Calculated properties

Mn substituting for Sn in CaSnO3 (R-3) (1 in 6) was studied in HSE06 hybrid DFT, where its computed widest gap near the Fermi level equals 3.938 eV, its computed gap between filled and empty levels equals 3.938 eV, its net spin moment of the cell equals 3 μB and its largest spin moment on one atom equals 2.851 μB. When undoped CaSnO3 (R-3) is measured, the band gap is 4.4 eV (powder, optical absorption). The (11-20) surface plane of rhombohedral Sr2PdAl (R3m, #160) (13.1 Å film) was studied in SG4 (remark: doubtful: it includes the strain energy of another functional's geometry), where its surface energy equals 0.70 J/m2. Within PBEsol+DMFT, Ta2Nb4C3 (Cm) is found to have a largest lasting moment of a d shell in the paramagnet of 0.041 μB and a largest instantaneous moment of a d shell of 1.682 μB. Within GGA-PBEsol, monoclinic Ga3Al2P4Sb (Cm, #8) is found to have a volume of 21.8 Å³/atom. Within BLYP, the Ir_i^{0} defect in trigonal Y3Sc3IrTe2 (P31m, #157) (27-atom cell, from the pure elements) (remark: doubtful: it includes the strain energy of another functional's geometry) is found to have a formation energy of -0.17 eV. The (110) surface plane of cubic WRuGe2 (Fm-3m, #225) (4.3 Å film) was studied in r2SCAN meta-GGA, where its work function equals 4.76 eV. The Vac_O^{0} defect (4-fold site) in monoclinic caesium diuranate (C2/m, #12) (33-atom cell) was studied in RS-DDH (remark: doubtful), where its computed widest gap near the Fermi level equals 2.244 eV, its computed gap between filled and empty levels equals 1.309 eV and its net spin moment of the cell equals 2 μB. The (11-20) surface plane of hexagonal AlTiSiN (P6_3mc, #186) (7.1 Å film) was studied in GGA-PBEsol (remark: doubtful: the cells may differ in a second way, such as a distortion that only some of them made, so their differences needn't come from the stated change), where its density of states within about 0.2 eV of the Fermi level equals 0.469 states/eV per atom. A sheet of monoclinic In6Ga2TeSe7 (Cm, #8) (1 layer) was studied in r2SCAN+D3(BJ), where its formation energy equals -0.57 eV/atom. Within TASK, a substitutional vanadium impurity at the Nb site (next to 2 Mo, 4 Nb and 8 Ti) in monoclinic Ti5Nb5Mo2 (C2/m, #12) (6.67% V) is found to have a density of states within about 0.4 eV of the Fermi level of 1.250 states/eV per atom. Within SG4, the (110) surface plane of monoclinic Pd2AuSn4 (C2/m, #12) (7.5 Å film) is found to have a work function of 4.18 eV. Within GGA-PBEsol, the (100) surface plane of orthorhombic HfTi2SiO8 (Imm2, #44) (9.6 Å film) is found to have an electron affinity of 6.10 eV. The Va_V^{0} defect (next to 2 Ti) in tetragonal TiV5Sn2 (P-4m2, #115) (32-atom cell) was studied in GGA-PBEsol, where its density of states within about 0.4 eV of the Fermi level equals 1.285 states/eV per atom. Within HSE06 hybrid DFT, monoclinic La8PdSn2 (C2/m, #12) is found to have a computed band gap of 0.00 eV. The Sb_Hf defect in tetragonal HfNi2Si2 (I4/mmm, #139) (1 in 5) was studied in HSEsol, where its density of states within about 0.4 eV of the Fermi level equals 0.307 states/eV per atom. Within vdW-DF2, Sc6Sb2As3Te (C2/m) is found to have a density of states within about 0.4 eV of the Fermi level of 0.331 states/eV per atom.